Simulation summary

Within PET-MAD-S 1.6+D3(BJ) (machine-learned potential), C4H5N2O3P (P21/c) (under 1 GPa pressure) is found to have an atomic volume of 9.5 Å3/atom. Experimentally, C4H5N2O3P (P21/c) at ambient pressure has a volume of 10.90 Å³/atom (293 K, diffraction). MnFe3PtNi3 (Cm) was studied in MACE-MPA-0 (machine-learned potential) (remark: not the ground state), where its lowest q = 0 optical phonon frequency ν_opt (minus sign if imaginary) equals 92.85 cm^-1. Within PET-OMat-S (machine-learned potential), NiCoPd3Al (P-6m2) is found to have an elastic constant C44 of 19.79 GPa, a ν_VRH of 0.379, an aggregate compressional wave velocity V_P of 4.794 km/s, a S-wave velocity of the polycrystalline material of 2.118 km/s and a Debye temperature derived from elastic moduli of 297.0 K. Within DFT-LDA, MnFeS2 (P-4m2) (remark: doubtful) is found to have an atomic volume of 15.3 Å3/atom. C24H12B2N4S4 (P-1) (under 2 GPa pressure) was studied in DFT-LDA, where its theoretical direct gap E_g,dir equals 0.505 eV. Within DFT (PBEsol), Pt7Pb (Fm-3m) ((110) in-plane biaxial strain of +1%) is found to have an atomic volume of 16.0 Å3/atom. Within DFT (PBEsol), PtFe15 (Pm-3m) (uniaxial strain ε = +1% along [001]) is found to have a density of electronic states g(E) within roughly 0.4 eV on either side of the Fermi level of 0.902 states/eV per atom, a spin polarisation of the electronic states near the Fermi level of 16.20 %, a highest spin magnetic moment among all atomic sites of 2.370 μB, a total energy per atom referenced to zero strain of 0.520 meV per atom and a σ_uniaxial (tensile > 0) of 1.638 GPa. SnZnO2 (P21/m) was studied in HSE06@PBE (remark: doubtful), where its theoretical direct gap E_g,dir equals 2.279 eV. Within hybrid DFT (HSE06), ordered Cd0.75Zn0.25S0.25Se0.75 (P3m1) (uniaxial strain ε = +0.75% along [1-100]) is found to have a theoretical direct gap E_g,dir of 1.552 eV, a total energy per atom referenced to zero strain of 0.162 meV per atom and a σ_uniaxial (tensile > 0) of 0.340 GPa. calcite-type zinc(II) carbonate was studied in DFT (PBEsol), where its lattice constant a equals 4.665 angstrom, its unit-cell parameter c equals 14.88 angstrom, its mass per unit volume equals 4.454 g/cm³ and its mean nearest-neighbour distance equals 1.456 angstrom. As measured, it has a = 4.653, c = 15.026 Å (smithsonite) and a density of 4.42 g/cm³. CBrN (Pmmn) was studied in DFT-LDA (remark: doubtful: it includes the strain energy of another functional's geometry), where its formation energy from the elements equals 0.43 eV/atom. In experiments on it, the formation enthalpy is 32.5 kcal/mol (298 K, alkaline hydrolysis calorimetry). CuMnO2 (P-1) ((001) in-plane biaxial strain of +1%) was studied in DFT (r2SCAN), where its lattice constant a equals 2.907 angstrom, its length of lattice vector b equals 3.161 angstrom, its unit-cell parameter c equals 5.863 angstrom, its mass per unit volume equals 5.366 g/cm³, its mean nearest-neighbour distance equals 1.855 angstrom and its shortest center-to-vertex distance in the Mn coordination polyhedron equals 1.930 angstrom. In the lab, CuMnO2 (triclinic distorted delafossite, C-1 setting, P-1) shows a = 5.575, b = 2.88, c = 5.893 Å (2 K, neutron powder diffraction, on the paper's own axes). In the lab, unstrained CuMnO2 (crednerite, C2/m) shows a density of 5.46 g/cm³ (calculated from X-ray cell). LaCr2Si2 (I4/mmm) (uniaxial strain ε = -1.6% along [110]) was studied in BEEF-vdW, where its theoretical bandgap equals 0.00 eV. YPdTl (P-62m) was studied in TM (remark: doubtful: it includes the strain energy of another functional's geometry), where its formation energy from the elements equals -0.67 eV/atom. Within DFT (r2SCAN), Hg5ZnSTe5 (P3m1) (with the lattice vectors of Cd5ZnSTe5) is found to have a mean nearest-neighbour distance of 2.720 angstrom and an average nearest-neighbor distance at the 4-coordinate Hg site of 2.778 angstrom. Within DFT-LDA, K2CdSiTe4 (I-42m) (remark: doubtful) is found to have a harmonic average of the effective mass of holes over crystal directions of 0.981 m_e. Within hybrid DFT (HSE06), Li4OBr2 (I4/mmm) (+2% biaxial strain in the (110) plane) is found to have a theoretical bandgap of 5.89 eV. Within PBE+U, GdIrC2 (Pnma) is found to have a magnetization M of 1.75 μB/atom. IrRu8 (I4/mmm) was studied in SevenNet-l3i5 (machine-learned potential), where its bulk modulus B equals 327 GPa. IrSi2 (C2/m) (with the lattice vectors of IrGe2) was studied in DFT-LDA, where its density of electronic states g(E) within roughly 0.2 eV on either side of the Fermi level equals 0.345 states/eV per atom. VMo3S7Se (P3m1) was studied in r2SCAN+D3(BJ), where its density of electronic states g(E) within roughly 0.4 eV on either side of the Fermi level equals 0.104 states/eV per atom, its spin polarisation of the electronic states near the Fermi level equals -45.62 % and its highest spin magnetic moment among all atomic sites equals 0.955 μB. Within DFT (PBEsol), MnNi5Ag6 (Immm) (on the lattice of MnNi5Zn6) is found to have a mean nearest-neighbour distance of 2.487 angstrom and an average nearest-neighbor distance at the 12-coordinate Ag site of 2.560 angstrom. Within hybrid DFT (HSE06), ZnCuAg3 (Cm) is found to have a theoretical bandgap of 0.00 eV. Cs2Pb2STe2 (C2/m) was studied in hybrid DFT (HSE06), where its atomic volume equals 45.3 Å3/atom.